Calculated properties

## ordered Zr<sub>0.5</sub>Ti<sub>0.5</sub>GeO<sub>4</sub> [Immm, orthorhombic], at a pressure of 2.5 GPa
HSE06 results
theoretical band-gap energy: 3.18 eV

## ordered GaP<sub>0.5</sub>Sb<sub>0.5</sub> [R3m, rhombohedral]
LDA results
formation energy from the elements: -0.21 eV per atom

## TlO<sub>3</sub>Cl [R3m, rhombohedral]
RS-DDH results
theoretical minimum direct band gap: 6.660 eV

## Sc2PbSnO6 [R-3]
PBEsol results
remark: without LO-TO splitting
highest-frequency Γ mode without LO–TO splitting: 668 1/cm

## Zn3Se2Te [Imm2]
AM05 results
directionally averaged hole effective mass (harmonic mean): 0.210 mₑ

## Al<sub>2</sub>MgTe<sub>4</sub> [I422, tetragonal]
PET-OMAD-S (machine-learned potential) results
C11: -28.65 GPa
C12: 88.34 GPa
C13: 17.23 GPa
C33: 85.75 GPa
C44: 5.29 GPa

## LiSO3F [C2/m], -1.5% biaxial strain in the (001) plane
rVV10 results
atomic volume: 12.4 Å3/atom
experimental value: unstrained LiSO3F (C2/m): volume 13.50 Å³/atom (diffraction)

## IrNbTi<sub>2</sub> [Ama2, orthorhombic]
HSE06 results
DOS within ~0.2 eV of E<sub>F</sub>: 0.641 states/eV per atom

## Ni<sub>3</sub>CoFe<sub>6</sub> [Amm2, orthorhombic]
PET-OMat-S (machine-learned potential) results
formation energy from the elements: -0.01 eV per atom

## AlFe [Imma, orthorhombic], at a pressure of 6 GPa
HSE06 results
remark: doubtful: the cells may differ in a second way, such as a distortion that only some of them made, so their differences needn't come from the stated change
DOS within ~0.2 eV of E<sub>F</sub>: 0.269 states/eV per atom
spin polarization ratio near the Fermi energy: -31.42 %
maximum local spin moment: 2.605 μB
experimental value: AlFe (Pm-3m) at ambient pressure: ordered moment 0 μB (for Fe)

## RbTaOBr4 [C2]
r²SCAN+D3(BJ) results
average Br nearest-neighbor distance: 2.548 Å

## InZr3 [I4/mmm]
r²SCAN+rVV10 results
theoretical band-gap energy: 0.00 eV

## GaCoTi<sub>2</sub> [F-43m, cubic]
r2SCAN results
remark: doubtful
formation energy from the elements: -0.30 eV per atom

## K<sub>2</sub>RbSc<sub>3</sub>Te<sub>6</sub> [Cm, #8]
PBEsol results
theoretical band-gap energy: 0.75 eV

## Rh<sub>2</sub>CoTa [P4/mmm, tetragonal]
HSE06 results
elastic-constant Debye temperature T<sub>D</sub>: 484.4 K

## Al<sub>3</sub>PAs<sub>2</sub> [Imm2, orthorhombic]
PBEsol+D3(BJ) results
formation energy from the elements: -0.42 eV per atom

## InGaTe5 [I-4]
DD-PBE0 results
theoretical band-gap energy: 1.40 eV

## GaIn<sub>2</sub>Hf [I-4m2, tetragonal]
r2SCAN results
lowest zone-center optical phonon frequency (negative if imaginary): 58.58 1/cm

## GaSc<sub>6</sub>N<sub>7</sub> [R-3, rhombohedral]
PET-OMat-S (machine-learned potential) results
lowest zone-center optical phonon frequency (negative if imaginary): 117.2 1/cm
average lattice thermal conductivity at 300 K: 5.702 W/(m·K)
300 K lattice thermal conductivity (LTC) transverse to the c axis: 5.618 W/(m·K)
lattice thermal conductivity κ<sub>L</sub> along c at 300 K: 5.871 W/(m·K)
mean κ<sub>lat</sub> of the monoisotopic crystal at T = 300 K: 5.706 W/(m·K)

## InCuZr [P6<sub>3</sub>/mmc, hexagonal]
r2SCAN results
phonon-limited basal-plane resistivity at 300 K: 30.64 micro-ohm cm
c-axis resistivity due to electron-phonon scattering at 300 K: 46.21 micro-ohm cm
electron-phonon mass enhancement parameter λ: 0.282
electron mean free path at 300 K: 8.266 nm

## In2SiO [I-42d]
HSE06 results
theoretical band-gap energy: 0.00 eV

## ordered Mg<sub>0.5</sub>Cd<sub>0.5</sub>S<sub>0.5</sub>Se<sub>0.5</sub> [P3m1, trigonal], under biaxial strain of +2% in the (0001) plane
PBEsol results
atomic volume: 25.9 Å3/atom

## AlCuAg<sub>2</sub> [P4mm, tetragonal]
r2SCAN results
bulk resistivity × MFP, basal plane: 9.657 10⁻¹⁶ Ω m²
(ρλ)_c: 11.63 10⁻¹⁶ Ω m²

## MgHgSn2P4 [I-4]
LAK results
theoretical minimum direct band gap: 1.364 eV